[SevenNet-0 (machine-learned potential)] EuNb₂O₆ in P4/mmm, no. 123: bulk modulus B = 173 GPa
[GFN1-xTB (tight binding)] Ge3C in P3m1: bulk modulus B = 95 GPa
[PBEsol] SbAl₃PAs₃ in Pm, no. 6: bulk modulus B = 52 GPa
[PBEsol+D3(BJ)] NaAs₂ in Fd3̄m, no. 227: bulk modulus B = 61 GPa
[PBEsol] Sr₃NCl₃ in Pm3̄m, no. 221: bulk modulus B = 47 GPa
[PBE] zinc-blende indium(III) antimonide: bulk modulus B = 37 GPa; vs lab value: bulk modulus 47 GPa (zincblende)
[PET-OMat-S (machine-learned potential)] CuPdNiZn in F-43m: bulk modulus B = 152 GPa
[GFN1-xTB (tight binding)] elemental tin in Fd3̄m, no. 227, external pressure of 8 GPa: bulk modulus B = 92 GPa; vs lab value: Sn (α (diamond cubic), Fd-3m) at ambient pressure: bulk modulus 42.6 GPa
[PBEsol] γ′-AlPt₃, lattice fixed to that of MnPt₃: bulk modulus B = 255 GPa
[MACE-MPA-0 (machine-learned potential)] MoPb₂ in P6₂22, no. 180: bulk modulus B = 71 GPa
[MACE-MPA-0 (machine-learned potential)] W4MoC5 in Cm: bulk modulus B = 465 GPa
[LDA] galena (lead sulphide), input structure: Pmmn, No. 59: bulk modulus B = 65 GPa; vs lab value: bulk modulus 58.6 GPa (galena, 298 K, adiabatic, from single-crystal constants)
[PBE+D3(BJ)] zinc-blende aluminium nitride: bulk modulus B = 195 GPa; vs lab value: AlN (wurtzite, P63mc): bulk modulus 211 GPa
[PET-MAD-S 1.6 (machine-learned potential)] ScVMo2 in P2/m: bulk modulus B = 163 GPa
[MACE-MPA-0 (machine-learned potential)] InGa₂AlO₆ in Cm, no. 8: bulk modulus B = 141 GPa
[PBEsol] BaAlSi in P6̄m2, no. 187: bulk modulus B = 52 GPa
[PET-OMat-S (machine-learned potential)] TiTa₂Al₉ in Fmmm, no. 69: bulk modulus B = 123 GPa
[PET-OMAD-S (machine-learned potential)] W₂MoGeSi₅ in Cm, no. 8: bulk modulus B = 206 GPa
[SevenNet-0 (machine-learned potential)] MgMn₂Se₄ in Fd3̄m, no. 227: bulk modulus B = 51 GPa
[PET-OMat-S (machine-learned potential)] Fe2CoNiB4 in Pm: bulk modulus B = 269 GPa
[r²SCAN] In₂AlP₃ in P3m1, no. 156, lattice fixed to that of In₂AlAs₃: bulk modulus B = 46 GPa
[MACE-MPA-0 (machine-learned potential)] BaSrZr₂O₆ in Pmm2, no. 25: bulk modulus B = 143 GPa
[PET-OMat-S (machine-learned potential)] V₆PN₂ in P3̄1c, no. 163: bulk modulus B = 223 GPa
[PET-OMat-S (machine-learned potential)] InTe in P63/mmc: bulk modulus B = 41 GPa; vs lab value: InTe (I4/mcm): bulk modulus 28.7 GPa (high-pressure diffraction)